Computed values

ordered Sn<sub>0.2</sub>Si<sub>0.8</sub>C in R3m by PET-OMAD-S+D3(BJ) (machine-learned potential) -> average volume per atom 11.2 Å3/atom
EuNi2Ge4 in Fddd by PBE+U -> average volume per atom 20.4 Å3/atom
wurtzite CuCl in P6<sub>3</sub>mc by PBE+U -> average volume per atom 20.3 Å3/atom [measured: volume 21.25 Å³/atom (diffraction)]
A-type Lu<sub>2</sub>O<sub>3</sub> by LAK -> average volume per atom 12.7 Å3/atom [measured: Lu2O3 (I213): volume 14.02 Å³/atom (diffraction)]